Computed values

F$_{6}$GeIn$_{2}$ (No. 12) was studied in PBEsol+U, where its theoretical bandgap equals 2.32 eV.
Within DFT (PBEsol), Ca$_{3}$PbS$_{4}$ (No. 65) is found to have a theoretical bandgap of 2.04 eV.
Ga$_{3}$S$_{4}$ (No. 12) was studied in DFT (LDA), where its theoretical bandgap equals 0.00 eV.
Within DFT (r2SCAN), BaMgOP$_{2}$Sr$_{2}$ (No. 107) is found to have a theoretical bandgap of 1.76 eV.
Within TASK, Ge$_{3}$MoSiV (No. 8) is found to have a theoretical bandgap of 0.00 eV.
Co$_{2}$Fe$_{4}$NiPd (No. 38) was studied in hybrid DFT (HSE06), where its theoretical bandgap equals 0.00 eV.
CuGa$_{2}$Sc$_{4}$Zn (No. 123) was studied in r2SCAN-L, where its theoretical bandgap equals 0.00 eV.
Al$_{3}$GaMn$_{3}$O$_{12}$Y (No. 148) (120° magnetically ordered state) was studied in hybrid DFT (HSE06), where its theoretical bandgap equals 4.50 eV.
AlCa$_{2}$CoO$_{6}$ (No. 12) was studied in vdW-DF2, where its theoretical bandgap equals 0.00 eV.
Within DSH, O$_{5}$SeSn (No. 15) (at 6 gigapascals) is found to have a theoretical bandgap of 5.57 eV.
Within DFT (r2SCAN), CdCu$_{2}$SSnTe$_{3}$ (No. 8) is found to have a theoretical bandgap of 0.17 eV.
Within DFT (r2SCAN), Bi$_{6}$O$_{8}$Se (No. 148) (same cell size and shape as Bi$_{6}$O$_{8}$S) is found to have a theoretical bandgap of 2.26 eV.
S$_{7}$TeW$_{3}$Zr (No. 156) (at 2 gigapascals) was studied in HSE06+D3(BJ), where its theoretical bandgap equals 0.00 eV.
Within hybrid DFT (HSE06), O$_{8}$U$_{3}$ (No. 65) (+2.25% (010) biaxial strain, out-of-plane dimension fixed) (remark: doubtful) is found to have a theoretical bandgap of 2.83 eV. Experiment gives O8U3 (Amm2) a band gap of 1.89 eV (film, UV-vis spectroscopy).
Within DFT (r2SCAN), TaCo5Zn4 (P4/mmm) is found to have a theoretical bandgap of 0.00 eV.
Within HSE06+D3(BJ), beta-O (remark: doubtful: the cells may be in different spin or electronic states, so their differences needn't come from the stated change) is found to have a theoretical bandgap of 4.56 eV.